DFT results

Zr$_{2}$TiC$_{2}$ (space group C2/m); r2SCAN meta-GGA; stiffness coefficient c$_{44}$: 106 GPa; stiffness coefficient c$_{55}$: 123 GPa; stiffness coefficient c$_{66}$: 115 GPa; stiffness coefficient c$_{15}$: 20.6 GPa; stiffness coefficient c$_{25}$: 4.3 GPa; stiffness coefficient c$_{35}$: -3.2 GPa
C$_{2}$H$_{6}$N$_{2}$S (space group P$\bar{1}$); r²SCAN+rVV10; atomic volume: 9.6 Å3/atom [measured: volume = 10.06 Å³/atom (100 K, diffraction)]
NaCuUS3 (space group Cmcm); r2SCAN meta-GGA; electron effective mass for density of states calculations: 3.3 m_e; effective conduction band density of states (300 K): 1.5e+20 cm⁻³; energy separation to the next conduction band of the same spin: 0.25 eV; absolute energy difference between the majority- and minority-spin conduction band edges: 0.99 eV; hole effective mass: 7.1 m_e; hole density-of-states effective mass: 7.6 m_e
RbSH (space group P21/m); r²SCAN+rVV10; electron effective mass for density of states calculations: 0.40 m_e; effective conduction band density of states (300 K): 6.4e+18 cm⁻³; spacing of the two lowest CBs: 0.39 eV; hole effective mass: 2.0 m_e; hole density-of-states effective mass: 2.3 m_e; VB effective density of states at room temperature: 8.5e+19 cm⁻³
Cs$_{3}$Sr$_{2}$PaO$_{6}$ (space group C2/m); r2SCAN meta-GGA; shortest Pa–O distance: 2.21 Å; shortest Sr–O distance: 2.57 Å; shortest Cs–O distance: 3.03 Å
CsPrCdTe$_{3}$ (space group Cmcm); r²SCAN+rVV10; shortest Cd–Te distance: 2.81 Å; shortest Pr–Te distance: 3.21 Å; shortest Cs–Te distance: 3.81 Å
Pd$_{3}$Au$_{2}$Al$_{2}$ (space group C2/m); r2SCAN meta-GGA (remark: metallic, and in good metals electrons carry most of the heat); Pugh ratio (K/G): 3.40; longitudinal sound velocity: 4.15 km/s; transverse elastic wave velocity v$_{t}$: 1.91 km/s; v$_{m}$: 2.15 km/s; Debye temperature (Θ$_{D}$): 257 K; glass limit of κ$_{lat}$: 0.71 W m-1 K-1
Rb2AgInAs2 (space group Ibam); HSE06 hybrid DFT; computed E$_{g}$: 0.85 eV